DFT results

| compound | space group | system | theory | remark | result | experiment |
|---|---|---|---|---|---|---|
| BaAu2 | P6/mmm, #191 | - | r2SCAN | - | spectral width of the transparent region above the lowest plasmon frequency 0.00 eV; bandwidth of hyperbolic dispersion 0.00 eV; lowest plasma energy ħω_p over all polarisations 3.20 eV | - |
| ThNCl | P4/nmm, #129 | temperature: 300 | PBEsol | - | lattice thermal conductivity along the most conductive direction at 300 K from the Boltzmann transport equation with PBEsol 10.83 W/m-K; PBEsol lattice thermal conductivity along the least conductive direction at 300 K 1.99 W/m-K; PBEsol ratio of κ_ph along the most conductive direction to κ_ph along the least conductive at 300 K 5.5; average κ_L at 300 K without isotope scattering (PBEsol, phonon BTE) 7.95 W/m-K; average phonon linewidth-to-frequency ratio at 300 K from the Boltzmann transport equation with PBEsol 1.7 %; PBEsol BTE phonon MFP at 50% thermal conductivity accumulation at 300 K 15.5 nm | - |
| NbAs2S2 | R-3m | - | r²SCAN+D3 | - | atomic volume 21.0 Å^3/atom | - |
| CsAu3Te2 | P-3m1 | - | r²SCAN+rVV10 | - | enthalpy of formation -0.38 eV/atom | - |
| CuBe2BS4 | Pmn21, #31 | - | HSE06 | - | calculated band-gap energy 3.66 eV | - |
| Ge2Te3I4 | P-3m1 | - | r²SCAN+D4 | - | electron DOS mass 0.25 m0; minimum energy separation to the next conduction band for states near the CBM 0.28 eV; effective electron mass m_n* in the direction of lowest mass 0.12 m0; energy of the next band above the CBM at the same k-point, relative to the CBM 0.41 eV; hole density-of-states effective mass 3.18 m0; minimum VB1–VB2 splitting over states near the VBM 0.01 eV | - |
| BeInAlTe4 | I-4, #82 | - | HSE06 | - | calculated E_g^dir 1.92 eV | - |
| Nowotny–Juza LiMgAs | - | - | at 0 K, r²SCAN+rVV10 | - | largest linear electro-optic coefficient at constant strain 2.00 pm/V; clamped (n³r)_max 35.4 pm/V; maximum ratio of clamped n³r to the dielectric constant in the field direction 3.18 pm/V | - |
| CaB2C4 | Amm2, #38 | - | HSE06 | - | atomic volume 11.3 Å^3/atom | - |
| Cs2Pb2O3 | I213, #199 | - | HSE06 with spin-orbit coupling | - | proportion of conduction band edge spin polarization along one axis, HSE06 hybrid functional 33 %; CB-edge spin splitting Δ_c from HSE06 1 meV; HSE06+SOC band gap 1.87 eV; uniaxial share of the spin texture around the valence band maximum, calculated with HSE06 33 %; VB-edge spin splitting Δ_v from HSE06 0.000 meV; HSE06 conduction-band-edge Rashba constant 0.10 eV Å | - |
| Mg2Pt3AlGe3 | I-4m2, #119 | - | r2SCAN | - | enthalpy of formation -0.65 eV/atom | - |
| scheelite-type AgIO4 | - | - | r²SCAN+rVV10 | - | total magnetic moment per atom 0.00 μB/atom | - |
| KNa2Nb2O4 | R-3m, #166 | - | PBEsol | - | atomic volume 13.2 Å^3/atom | - |
| NaAlSi2S6 | Cc | temperature: 300 | Boltzmann equation in PET-MAD, on a structure that the potential relaxed and DFT didn't | - | coherence (tunnelling) conductivity normalised to total κ_L at 300 K (BTE, MLIP force constants) 31 %; 4ph share of the total scattering rate of heat-carrying phonons at 300 K (phonon BTE with an ML potential) 15 %; MLIP-BTE mean free path Λ_50 at 50% thermal conductivity accumulation at 300 K 12.0 nm | - |
| elpasolite K2NaAlF6 | - | temperature: 300 | Boltzmann equation in r²SCAN | - | avg. lattice thermal conductivity (LTC) at 300 K with the r2SCAN meta-GGA 1.94 W/m-K; 300 K lattice thermal conductivity (LTC) in the lowest-κ direction from r2SCAN Boltzmann transport calculations 1.94 W/m-K; ratio of κ_L in the most conductive direction to that in the least conductive at 300 K (Boltzmann transport, r²SCAN) 1.00; average phonon linewidth-to-frequency ratio at 300 K from the Boltzmann transport equation with r2SCAN 6.2 %; relative coherence contribution to the lattice thermal conductivity at 300 K (BTE, r2SCAN) 15 % | - |
| LiMg2Hg2 | P4/mbm, #127 | - | r2SCAN | - | volumetric mass density 7.13 g/cm³; formation energy with respect to competing phases 54 meV per atom; cohesive energy per atom 1.42 eV/atom; total DOS at the Fermi energy 0.30 per eV per atom | - |
| MgMo3N4 | R-3m, #166 | - | r2SCAN | - | enthalpy of formation -0.77 eV/atom | - |
| BaAlGeH | P3m1 | - | HSE06 | - | enthalpy of formation -0.60 eV/atom | - |
| Cu5Zn4Ga | R-3m, #166 | - | r2SCAN | - | enthalpy of formation -0.10 eV/atom | - |
| Na2Zn3As2Te | P63mc, #186 | - | DD-r²SCANH with spin-orbit coupling | - | lowest direct band-to-band transition energy minus band gap in DD-r2SCANH 0.00 eV | - |
| LiCdVO4 | Pc, #7 | - | r2SCAN | - | total magnetic moment per atom 0.00 μB/atom | - |
| Sr5Mg6Hg4P10 | C2/m | - | r2SCAN | - | electron effective mass 0.34 m0 | - |
| AgC4N3 | Cmcm, #63 | - | DD-r²SCANH with spin-orbit coupling | - | lowest direct band-to-band transition energy minus band gap in DD-r2SCANH 0.10 eV | - |
| TiSiS4 | C2/m, #12 | - | r²SCAN+rVV10 | - | static dielectric constant ε_0 16.5 | - |
| CuZnSeBr | Pmmn, #59 | - | a learned potential, which relaxed it where DFT didn't | - | relaxed volume (MLIP only) 22.34 Å^3/atom; E_form (relaxed and evaluated with an ML potential) -0.652 eV/atom; energy above the convex hull after relaxation with a machine-learned potential alone 57 meV per atom | - |
| KCu8Se2 | Cmmm, #65 | - | PBEsol | - | total magnetic moment per atom 0.00 μB/atom | - |
| Pt4Ge3As2Se3 | R3 | - | r2SCAN | - | static dielectric constant ε_0 25.8 | - |
| CsVO2(SeO3) | P21, #4 | - | r2SCAN | - | static dielectric constant ε_0 7.9 | - |
| B2 MgTl | - | - | isotropic Eliashberg theory in PBEsol | - | superconducting critical temperature T_c from the isotropic Eliashberg equations 1.7 K | superconducting temperature = 2.7 K (half of normal resistance lost) |
| 2H-CuAlO2 | - | - | r2SCAN | without LO-TO splitting | highest-frequency Γ mode without LO–TO splitting 862 cm⁻¹ | CuAlO2 (delafossite, R-3m): highest zone-centre phonon = 767 cm⁻¹ (powder, Raman spectroscopy) |
| TlH3S2 | Pmma, #51 | - | DD-r²SCANH with spin-orbit coupling | - | calculated band-gap energy 3.00 eV | - |
| SrBe3O4 | R3, #146 | - | r2SCAN | - | total magnetic moment per atom 0.00 μB/atom | - |